Calculated properties

formula, symmetry, system, method, V/N [Å3/atom], expt.
SrOBr, No. 12, -, r2SCAN+D3(BJ), 24.4, -
InAlSi2O7, No. 5, -, DFT (r2SCAN), 10.7, -
NiRh2YB, No. 123, uniaxial [100] strain of +1%, DFT (r2SCAN), 13.9, -
InB3Sb2As2, No. 160, -, HSEsol, 18.7, -
Li2GeF6, No. 162, -, DFT (LDA), 9.3, Li2GeF6 (P321): volume = 10.48 Å³/atom (diffraction)
RhPt3, Pmmm, -, DFT (r2SCAN), 14.9, -
ordered Ge0.25Sn0.75S1.75Se0.25, No. 156, -, r2SCAN+rVV10, 22.6, -
cubic YbCsCl3, -, uniaxial [110] strain of +0.8%, DFT (r2SCAN), 31.8, -
ordered Ga0.4Al0.6P0.6As0.4, No. 44, under 3 GPa pressure, GFN1-xTB (tight binding), 21.1, -
LiCa, No. 221, -, HSE12s+SOC, 32.8, -
W5V3, No. 229, -, PET-OMAD-S (machine-learned potential), 14.7, -
AlGaInBAs4, No. 82, -, PET-MAD-S 1.6 (machine-learned potential), 21.4, -
ordered AlAs0.5P0.5, No. 115, -, DFT (r2SCAN), 21.7, -
Zr4Mo4Al3Ga, Amm2, -1.2% biaxial strain in the (001) plane, DFT (r2SCAN), 17.8, -
MoVSi2C4, No. 156, -, PET-OMat-S (machine-learned potential), 11.3, -
In2TaTi3, No. 123, -, PET-MAD-S 1.6 (machine-learned potential), 18.6, -
PbCl2, P21/m, +1.5% biaxial strain in the (100) plane, LAK, 31.1, unstrained PbCl2 (Pnma): volume = 25.91 Å³/atom (diffraction)
Sn2AgAu2, No. 156, -, DFT (r2SCAN), 22.4, -
ordered SrScIn0.75Ga0.25, No. 107, uniaxial [110] strain of +2%, DFT (r2SCAN), 31.9, -
KNO2, C2, -, DFT (r2SCAN), 18.1, KNO2 (Cm): volume = 18.41 Å³/atom (diffraction)
Al2SrS4, No. 97, -0.8% biaxial strain parallel to (110), DFT (LDA), 21.8, -
B2AsN, No. 115, +1.5% biaxial strain parallel to (001), DFT (PBEsol), 9.7, -
Nb3Ta2TiN6, No. 156, -, r2SCAN+D3(BJ), 10.5, -
TlKS2, No. 187, -, TPSSh, 31.2, -
CuPt3, No. 65, -, r2SCAN-L, 14.8, -
SnCdO3, No. 11, -, HSEsol, 14.7, -
TlMgSbCl6, No. 149, -, DFT (r2SCAN), 30.6, -
ordered Sn0.5Ge0.25Si0.25, No. 115, -, GFN1-xTB (tight binding), 27.9, -
ordered SrZr0.5Ti0.5O3, No. 12, +1.6% biaxial strain parallel to (001), rMS-RPBEl, 13.6, -
Ta2PdRh3Al2, I4mm, -, PET-OMAD-S (machine-learned potential), 14.4, -
Rh5Ni, P4/mmm, -2% uniaxial strain along [001], r2SCAN-L, 13.4, -
Ga3AlNAs3, No. 6, -, MACE-MPA-0 (machine-learned potential), 20.1, -